[PBE] CaAu (P21/m), (101) surface: work function Φ = 2.62 eV
[r2SCAN] TmNi2Si2 (I4/mmm) (remark: 4f moments left out): magnetization M = 0.00 μ_B/atom
[r2SCAN] rock-salt YSb: mean atomic volume = 29.9 Å³/atom [measured: volume = 29.28 Å³/atom (diffraction)]
[r2SCAN+rVV10] ordered GaZr₀.₅Ti₀.₅Se (P4mm): ρ_calc = 6.69 g/cm^3, cohesive energy per atom = 4.69 eV atom⁻¹, DOS at EF = 0.485 per eV per atom
[r2SCAN+rVV10] BaLi₂I₄ (I422): heat of formation = -1.64 eV atom⁻¹
[r2SCAN] Nb₃P₄S₃ (Im3̄m): magnetization M = 0.00 μ_B/atom
[G₀W₀@r2SCAN (with r2SCAN's spin-orbit coupling added)] orthorhombic perovskite TaNaO₃ (Pnma): theoretical minimum direct band gap (G0W0+SOC) = 4.50 eV, theoretical Eg,dir − Eg (G0W0+SOC) = 0.00 eV
[r2SCAN] Al₄La₂H (P4̄m2): magnetization M = 0.12 μ_B/atom